According to r2SCAN, FeNi5Pt (Imm2) has a magnetic moment of 0.98 μ_B/atom. At the HISS level, the (11-20) surface of MnSe (P63/mmc) (5.6 Å film) (remark: not the ground state) shows a magnetic moment of 2.50 μ_B/atom. According to r2SCAN+rVV10, the (010) CoNiAs surface (Pnma) (3.5 Å slab) has a magnetic moment of 0.64 μ_B/atom. At the PBEsol+SOC level, the (110) surface of CoPtCu2 (P4mm) (3.8 Å film) shows a magnetic moment of 0.55 μ_B/atom. According to PBEsol, a thin (110)-oriented layer of MnCoPtGa (around 8 angstroms thick, outermost cobalt swapped out for nickel) has a magnetic moment of 1.14 μ_B/atom. At the AM05 level, Co$_{3}$Pt$_{4}$Ni (I4/mmm) shows a magnetic moment of 0.99 μ_B/atom. At the HSE06 level, HoPtSi (Pnma) shows a magnetic moment of 1.37 μ_B/atom. At the MS-PBEl level, a thin (100)-oriented layer of manganese aluminum (MnAl) (approximately 8 Å thick, indexed in the unit cell of the ordered structure) shows a magnetic moment of 1.33 μ_B/atom. At the optPBE-vdW level, CeGaO3 (cerium gallium oxide) (Pnma, orthorhombic) shows a magnetic moment of 0.20 μ_B/atom. At the HSE06 level, the (11$\bar{2}$0) AcCuTeO$_{6}$ surface (P312) (5.2 Å slab) shows a magnetic moment of 0.00 μ_B/atom. According to r2SCAN, the (110) L10 FeNi surface (P4/mmm) (10.5 Å slab) has a magnetic moment of 1.80 μ_B/atom. According to rMS-RPBEl, Mg$_{4}$VO$_{5}$ (I4/m) (remark: not the ground state) has a magnetic moment of 0.30 μ_B/atom. At the r2SCAN level, the (100) CdVO$_{3}$ surface (Pnma) (21.4 Å slab) shows a magnetic moment of 0.20 μ_B/atom. At the PBEsol level, the (010) TaRu$_{3}$Co$_{2}$Al$_{4}$ surface (Amm2) (6.3 Å slab) (remark: doubtful) shows a magnetic moment of 0.03 μ_B/atom. At the r2SCAN level, Mn$_{2}$CrCGe (I4/mcm) shows a magnetic moment of 1.11 μ_B/atom. At the PBEsol level, the (10$\bar{1}$0) MgFe$_{2}$ surface (P6$_{3}$/mmc) (4.1 Å slab) shows a magnetic moment of 1.46 μ_B/atom. According to PBEsol, Ti$_{8}$NiIrCo$_{2}$ (I4/mmm) has a magnetic moment of 0.04 μ_B/atom. According to LDA (VWN), a thin (001)-oriented layer of thulium (Tm) (slab thickness of about 8 Å) (remark: doubtful) has a magnetic moment of 1.01 μ_B/atom. At the SOGGA level, a 2D sheet of FeNb$_{2}$S$_{6}$ (C2/m) (layer count 1) shows a magnetic moment of 0.23 μ_B/atom. At the PBEsol level, GdAgSi (P$\bar{6}$2m) shows a magnetic moment of 2.35 μ_B/atom. At the LDA level, MnSiGe (Fmm2) shows a magnetic moment of 0.31 μ_B/atom. At the PBEsol level, the (11$\bar{2}$0) CsFeGaF$_{6}$ surface (P312) (10.8 Å slab) shows a magnetic moment of 0.44 μ_B/atom. At the r2SCAN+rVV10 level, the (110) CrRh surface (P4/mmm) (5.5 Å slab) shows a magnetic moment of 1.78 μ_B/atom. At the r2SCAN level, Fe$_{5}$Co$_{2}$Ni$_{5}$ (C2/m) shows a magnetic moment of 1.79 μ_B/atom. According to PBEsol, K8CoCuP4 (P2/m) has a magnetic moment of 0.10 μ_B/atom. According to r2SCAN, GdTaO4 (P2/c) has a magnetic moment of 1.17 μ_B/atom. In the lab, GdTaO4 (C2/c) shows a saturation moment per atom of 1.147 μB (powder, saturating magnetisation at 2 K and 9 T). According to HSE06, a thin (001)-oriented layer of HfAg (around 13 angstroms thick, outermost hafnium swapped out for titanium) has a magnetic moment of 0.44 μ_B/atom. According to LDA, a thin (100)-oriented layer of Fe$_{2}$Pt$_{2}$Ni$_{5}$ (approximately 12 Å thick, indexed in the unit cell of the ordered structure) has a magnetic moment of 1.07 μ_B/atom. According to r2SCAN, Fe13Sn3 (Pm-3m) has a magnetic moment of 2.12 μ_B/atom. According to LDA+U, the (010) PbCuF$_{4}$ surface (C2/m) (8.6 Å slab) has a magnetic moment of 0.17 μ_B/atom. According to r2SCAN, the (0001) VCo$_{2}$Ni surface (R$\bar{3}$m) (12.0 Å slab) (remark: doubtful) has a magnetic moment of 0.28 μ_B/atom. At the r2SCAN level, Ru$_{2}$CoNi$_{2}$Al$_{3}$ (R3m) shows a magnetic moment of 0.36 μ_B/atom.